| Formula | Space group | System | Functional | Remark | Result | experiment |
|---|---|---|---|---|---|---|
| CsCdP | P63/mmc | - | vdW-DF | - | formation enthalpy -0.51 eV/atom | - |
| Mg3La3AlGa2Si3 | C2, No. 5 | - | PET-OMat-S (machine-learned potential) | - | bulk modulus B0 56 GPa | - |
| TaMo8 | I4/mmm, No. 139 | - | optB88-vdW | - | N(E) within ~0.2 eV of EF 0.549 states/eV per atom | - |
| BaCa3Pd | I4mm, No. 107 | - | DFT-PBEsol | - | formation enthalpy -0.28 eV/atom | - |
| B4P2AsSb | Amm2, No. 38 | at 7.5 GPa | DFT-r2SCAN | - | calculated band gap 0.71 eV | - |
| fluorite cadmium fluoride | Fm-3m, No. 225 | -1.5% uniaxial strain along [111] | DFT-PBEsol | without LO-TO splitting | highest phonon wavenumber at q = 0 (without LO–TO splitting) 304 cm^-1 | unstrained CdF2 (Fm-3m): highest zone-centre phonon = 315 cm⁻¹ (300 K, Raman scattering) |
| Cs2SiCl6 | Fm-3m, No. 225 | - | DFT (LDA) | - | mean atomic volume 26.3 Å^3/atom | - |
| CaGe4O9 | C2, No. 5 | - | DFT (LDA) | doubtful: it includes the strain energy of another functional's geometry | formation enthalpy -2.18 eV/atom | - |
| CuGaCl4 | I-4 | - | BEEF-vdW | - | mean atomic volume 27.3 Å^3/atom | CuGaCl4 (P-42c): volume = 24.90 Å³/atom (288 K, diffraction) |
| YAl2N3 | Cmc21 | on the lattice of InAl2N3 | DFT-r2SCAN | - | calculated minimum direct energy gap 3.231 eV | - |
| BaNiGa | P-6m2, No. 187 | - | HSEsol | - | N(E) within ~0.2 eV of EF 0.839 states/eV per atom; average Fermi velocity 3.654 10⁵ m/s | - |
| Mn6Zn2CN | Fm-3m, No. 225 | - | HISS | - | mean atomic volume 13.7 Å^3/atom | - |
| ordered Mg0.2Cd0.4Zn0.4Se | I-4m2, No. 119 | - | DFT (LDA) | - | formation enthalpy -0.70 eV/atom | - |
| CaMgSi | Pnma | - | DFT-PBEsol | without LO-TO splitting | highest phonon wavenumber at q = 0 (without LO–TO splitting) 294 cm^-1 | - |
| AgCuTl2Se4 | I-42m, No. 121 | - | DFT-r2SCAN | - | theoretical density 6.784 g/cc; average nearest-neighbor distance 2.508 Å; lattice parameter a 6.101 Å; cell length c 11.79 Å; mean Tl–neighbor distance (4 nearest neighbors) 2.717 Å | - |
| HfTa2Cu | P4/mmm | - | r2SCAN+SOC | - | mean atomic volume 17.4 Å^3/atom | - |